1. antifluorite diberyllium boride (space group #225): vdW-DF3-opt2 average volume per atom 7.9 A^3/atom; vs lab value: volume 8.49 Å³/atom (diffraction)
2. lithium cesium sulfate (CsLiSO<sub>4</sub>) (space group #62): revPBE+D3 average volume per atom 16.7 A^3/atom; vs lab value: volume 16.19 Å³/atom (diffraction)
3. Mn5Si3-type Zr5Si3 (space group P63/mcm): B3LYP average volume per atom 19.7 A^3/atom; vs lab value: volume 18.71 Å³/atom (diffraction)
4. zero-dimensional perovskite tetracesium lead hexabromide (space group #167): HSE average volume per atom 44.8 A^3/atom; vs lab value: volume 42.84 Å³/atom (diffraction)
5. sanbornite (barium disilicate): B3LYP average volume per atom 15.7 A^3/atom; vs lab value: volume 15.05 Å³/atom (diffraction)
6. InTe (space group Fm-3m): r2SCAN+D4 average volume per atom 29.8 A^3/atom; vs lab value: volume 29.22 Å³/atom (diffraction)
7. CsCl-type CuSc: GGA-PBE average volume per atom 17.3 A^3/atom; vs lab value: volume 17.26 Å³/atom (diffraction)
8. LaCsP<sub>4</sub>O<sub>12</sub> (space group #4): revTPSS average volume per atom 16.8 A^3/atom; vs lab value: volume 16.23 Å³/atom (293 K, diffraction)
9. manganese tetraboride (MnB<sub>4</sub>) (space group #14): r²SCAN average volume per atom 7.2 A^3/atom; vs lab value: MnB4 (C2/m): volume 7.33 Å³/atom (diffraction)
10. spinel silicon nitride: revPBE+D3 average volume per atom 8.2 A^3/atom; vs lab value: Si3N4 (P63/m): volume 10.39 Å³/atom (200 K, diffraction)
11. sodium metasilicate (Na<sub>2</sub>SiO<sub>3</sub>) (space group #36): optB86b-vdW average volume per atom 13.0 A^3/atom; vs lab value: volume 12.58 Å³/atom (diffraction)
12. bismuth molybdenum oxide Bi<sub>2</sub>MoO<sub>6</sub> (space group #14): HSEsol average volume per atom 14.8 A^3/atom; vs lab value: Bi2MoO6 (Pca21): volume 13.59 Å³/atom (diffraction)
13. chromium tetraphosphide (CrP<sub>4</sub>) (space group #15): HSEsol average volume per atom 15.2 A^3/atom
14. C15 Fe<sub>2</sub>Zr (space group #227): r²SCAN average volume per atom 14.9 A^3/atom; vs lab value: volume 14.83 Å³/atom (diffraction)
15. iridarsenite (IrAs2) (space group P21/c): SCAN average volume per atom 17.3 A^3/atom; vs lab value: volume 17.34 Å³/atom (diffraction)
16. tantalum nickel sulfide (Ta<sub>2</sub>NiS<sub>5</sub>) (space group #63): HSE average volume per atom 22.2 A^3/atom
17. CdI2-type cobalt iodide: HSE06+D3 (remark: D3 may have made this false) average volume per atom 29.6 A^3/atom
18. potassium antimonide KSb (space group #14): vdW-DF-cx average volume per atom 37.6 A^3/atom; vs lab value: volume 37.39 Å³/atom (diffraction)
19. aluminum arsenide (AlAs): r2SCAN, at 300 K with vibrations average volume per atom 23.0 A^3/atom; vs lab value: volume 22.67 Å³/atom (diffraction)
20. potassium magnesium carbonate (K<sub>2</sub>Mg(CO<sub>3</sub>)<sub>2</sub>) (space group #166): PBEsol, at 300 K with vibrations, on the crystal relaxed again in that average volume per atom 12.3 A^3/atom
21. cubic scandia (space group #206): r²SCAN average volume per atom 11.9 A^3/atom; vs lab value: volume 11.89 Å³/atom (296 K, diffraction)
22. sulvanite Cu3NbS4 (space group P-43m): r²SCAN average volume per atom 20.6 A^3/atom; vs lab value: volume 20.80 Å³/atom (294 K, diffraction)
23. CeRu4P12 (space group Im-3): r²SCAN average volume per atom 15.4 A^3/atom
24. K2B4O7 (space group P-1): r²SCAN average volume per atom 11.9 A^3/atom; vs lab value: volume 11.92 Å³/atom (diffraction)